Na4TiO4 in P-1 was studied in DD-RSH-CAM, where its calculated widest gap near the Fermi level equals 7.276 eV and its calculated gap between filled and empty levels equals 7.276 eV.

The (100) surface of La4Sn2O in I4/mmm (12.1 Å film) was studied in DFT (LDA) (remark: doubtful: it includes the strain energy of another functional's geometry), where its surface energy equals 1.01 J/m2.

YAu2Al3 intermetallic in P6/mmm was studied in DFT-PBEsol, where its density of states within about 0.4 eV of the Fermi level equals 0.276 states/eV per atom.

Within DFT-HSE06, a neutral Ir vacancy (site 1 of 3) in Ir5GaAl4 in P4/mmm (40-atom cell, from the pure elements) (remark: doubtful: it includes the strain energy of another functional's geometry) is found to have a formation energy of 1.74 eV.

Within DFT-PBEsol, the CmCl3 (0001) surface in P63/m (slab thickness = 8.2 Å) is found to have a largest spin moment on one atom of 6.680 μB.

The (10-10) face of MgCu5 intermetallic in R32 (slab thickness = 3.9 Å) was studied in DFT-r2SCAN, where its density of states within about 0.2 eV of the Fermi level equals 0.365 states/eV per atom.

ordered Cd0.5Zn0.375Hg0.125Se0.5Te0.5 in Cm was studied in DFT-PBEsol, where its density equals 6.017 g/cm³, its mean distance to the nearest neighbour equals 2.608 Å, its lattice constant a equals 28.67 Å, its lattice constant b equals 4.318 Å, its lattice constant c equals 7.488 Å and its β of the conventional cell equals 95.07 °.

the α-Cr (311) surface (slab thickness = 6.4 Å) was studied in DFT-HSE06 (remark: doubtful: it includes the strain energy of another functional's geometry), where its surface energy equals 4.14 J/m2. In the lab, Cr (bcc, Im-3m) shows a mean surface energy of 2.2 J/m².

Within HISS, neutral antisite Al on the Zr sublattice (site 1 of 3) in zirconium chromium aluminum carbide (Zr3CrAl2C2) in P3m1 (periodic cell with 32 atoms) is found to have a density of states within about 0.4 eV of the Fermi level of 0.246 states/eV per atom, a spin polarisation near the Fermi level of -9.39 %, a net spin moment of the cell of 8.911 μB and a largest spin moment on one atom of 2.665 μB.

The (11-20) face of CoNiCu2 intermetallic in R3m (slab thickness = 6.2 Å) was studied in DFT (LDA), where its calculated band gap equals 0.00 eV.

Within DFT-r2SCAN, a neutral Ag vacancy (14-fold site) in SrAg9Zn3 intermetallic in P-1 (periodic cell with 26 atoms) is found to have a mean outward shift of the defect site's first shell of neighbours of -0.015 Å and a largest shift of a host atom of 0.180 Å.

The (110) face of cesium thallium manganese chloride (Cs2TlMnCl6) in Fm-3m (slab thickness = 11.2 Å) was studied in DFT-HSE06, where its work function equals 6.09 eV.

Within SevenNet-l3i5 (machine-learned potential), a neutral Mg vacancy in Mg2CuAs2O8 in P-1 (26-atom simulation cell, with respect to the elemental phases) is found to have a formation energy of 7.73 eV.

A substitutional Sb impurity at the Hg site in hexagonal HgO (1 of 12 replaced) was studied in r2SCAN+rVV10 (remark: doubtful), where its mean distance from the doped site to its 2 nearest neighbours equals 2.059 Å and its change in volume per atom equals -1.906 %.

A substitutional Au impurity at the Ge site in GeS2 in P42/nmc (1 of 8 replaced) was studied in r2SCAN+D3(BJ), where its lattice constant a equals 3.453 Å, its lattice constant c equals 11.27 Å, its mean distance from the doped site to its 4 nearest neighbours equals 2.375 Å and its change in volume per atom equals 0.393 %.

Neutral antisite Sb on the Te sublattice (3-fold site) in a sheet of ordered BiSbSe1.5Te1.5 (periodic cell with 20 atoms) was studied in DFT-r2SCAN (remark: doubtful), where its electron affinity equals 5.14 eV.

Within r2SCAN+SOC, a substitutional Cl impurity at the P site in titanium platinum phosphide (TiPt5P) in P4/mmm (1 of 4 replaced) is found to have a density of states within about 0.4 eV of the Fermi level of 0.471 states/eV per atom.

A substitutional Ru impurity at the vanadium site in m-LaVO4 (1 of 4 replaced) was studied in DD-r2SCANH, where its calculated widest gap near the Fermi level equals 3.137 eV, its calculated gap between filled and empty levels equals 3.137 eV, its net spin moment of the cell equals 1 μB and its largest spin moment on one atom equals 0.552 μB. Experiment gives undoped LaVO4 (monoclinic monazite, P21/c) a band gap of 3.5 eV (powder).

Within TASK, S substituting for As (site 1 of 4) in Ga2Al2B3As7 in I-4m2 (7.14% S) is found to have a net spin moment of the cell of 0.985 μB and a largest spin moment on one atom of 0.371 μB.

ordered Ba0.25Sr0.75PtTe in C2/m was studied in PET-MAD-S 1.6+D3(BJ) (machine-learned potential), where its shear modulus (Hill average) equals 29.30 GPa, its Young's modulus (Hill average) equals 76.73 GPa, its highest zone-centre vibration of the computed cell equals 191.1 cm⁻¹, its energy of mixing from BaPtTe and SrPtTe in the P63/mmc structure equals 4.802 meV/atom, its Poisson's ratio (Hill average) equals 0.309 and its longitudinal speed of sound in a polycrystal equals 3.486 km/s.

The (001) face of Y3Co intermetallic in Pnma (slab thickness = 15.4 Å) was studied in DFT-r2SCAN, where its mean distance to the nearest neighbour equals 2.632 Å, its distance between the film's outermost nuclei equals 13.87 Å and its shortest distance between two atoms equals 2.480 Å.

Within DFT-HSE06, the (110) face of zirconium platinum nitride (Zr3PtN) in Cmcm (slab thickness = 12.8 Å) is found to have a density of states within about 0.2 eV of the Fermi level of 0.493 states/eV per atom.

Within r2SCAN+SOC, S substituting for Se (next to 3 Ta) in ZrTaSe4 in P-3m1 (1 in 16) is found to have a density of states within about 0.4 eV of the Fermi level of 0.360 states/eV per atom.

The (10-10) face of Mg6AuBi2 intermetallic in P-62m (slab thickness = 19.8 Å) was studied in HISS (remark: doubtful: it includes the strain energy of another functional's geometry), where its surface energy equals 0.47 J/m2.

Neutral antisite Mg on the La sublattice in magnesium lanthanum titanium oxide (MgLa2TiO6) in C2/m (periodic cell with 30 atoms) was studied in DFT-HSE06, where its calculated widest gap near the Fermi level equals 2.556 eV, its calculated gap between filled and empty levels equals 2.407 eV, its net spin moment of the cell equals 1 μB and its largest spin moment on one atom equals 0.472 μB.

Within DFT-r2SCAN, ordered Ga0.5Al1.5NP in Cm is found to have a formation energy of -0.74 eV/atom.

Within r2SCAN+SOC, Au8Sn intermetallic in I4/mmm (remark: doubtful) is found to have a density of states within about 0.2 eV of the Fermi level of 0.302 states/eV per atom.

The (001) face of MnIr4 intermetallic in I4/m (slab thickness = 3.8 Å) was studied in DFT-r2SCAN (remark: not the ground state; doubtful), where its magnetic moment equals 0.51 μB/atom.

CoPdGe2Si2 in R3m was studied in DFT-r2SCAN, where its density of states within about 0.2 eV of the Fermi level equals 0.216 states/eV per atom.

Within DFT-r2SCAN, a neutral Pd vacancy (site 4 of 6) in Pd9GaSn2 intermetallic in I4mm (periodic cell with 24 atoms) is found to have a mean outward shift of the defect site's first shell of neighbours of -0.073 Å and a largest shift of a host atom of 0.388 Å.

Within rev-vdW-DF2, a substitutional In impurity at the Mg site (10-fold site) in Mg4PtSn intermetallic in R-3m (with 2.08% indium) (remark: doubtful: the k-mesh, or the interpolation on it, may be too coarse) is found to have a density of states within about 0.4 eV of the Fermi level of 0.372 states/eV per atom.

Within SCAN+rVV10, the (110) face of lead tin selenide (Pb3SnSe4) in P4/mmm (slab thickness = 15.1 Å) (remark: doubtful: it includes the strain energy of another functional's geometry) is found to have a surface energy of 0.25 J/m2.